Simulation summary

| compound | symmetry | case | theory | remark | result | lab value |
|---|---|---|---|---|---|---|
| MoN2Ti | P-6m2, No. 187 | - | PET-MAD-S 1.6 (machine-learned potential) | - | bulk modulus K 290 GPa | - |
| ILaO | P4/nmm, No. 129 | - | PBE+D3(BJ) | - | static dielectric constant κ 13.1 | - |
| AuCdIn8 | C222, No. 21 | - | SevenNet-l3i5 (machine-learned potential) | - | volume per atom 26.7 Å3/atom | - |
| GaLa2O6Sc | Fm-3m, No. 225 | under an applied pressure of 5 GPa | MACE-MPA-0 (machine-learned potential) | - | volume per atom 12.3 Å3/atom | - |
| SeTe2Zn3 | Cmc21, No. 36 | - | PBE | - | formation energy from the elements -0.53 eV atom⁻¹ | - |
| MgZn3O4 | Cm | - | PBE | - | reciprocal of the direction-averaged inverse hole effective mass 0.656 m_0 | - |
| Cs2MnS2 | Ibam, No. 72 | - | PBEsol | - | maximum first-shell bond length around cesium 3.979 angstrom | - |
| InN6Sc2Y3 | P3m1, No. 156 | -1% (0001) biaxial strain | PBE | - | volume per atom 13.2 Å3/atom | - |
| CN2Ta2W | Pm, No. 6 | - | SevenNet-l3i5 (machine-learned potential) | - | volume per atom 11.6 Å3/atom | - |
| 4H-Ge | - | +1.5% (10-10) biaxial strain | PBEsol | - | c lattice constant 13.36 angstrom; mass per unit volume 5.132 g/cm^3; mean nearest-neighbor separation 2.467 angstrom; smallest first-neighbour distance of germanium 2.467 angstrom; maximum first-shell bond length around germanium 2.507 angstrom; strain component in the direction normal to (10-10) -0.794 % | unstrained Ge (4-layer polytype, P63/mmc): a = 3.99, c = 13.107 Å (powder X-ray diffraction refinement); unstrained Ge (fcc, Fd-3m): density = 5.32 g/cm³ (293 K) |
| SSe5Zn6 | P3m1, No. 156 | - | LDA | - | theoretical Eg^dir 1.561 eV | - |
| GeSb2SeTe3 | - | 2D sheet | LDA | doubtful | ionization potential 5.74 eV | - |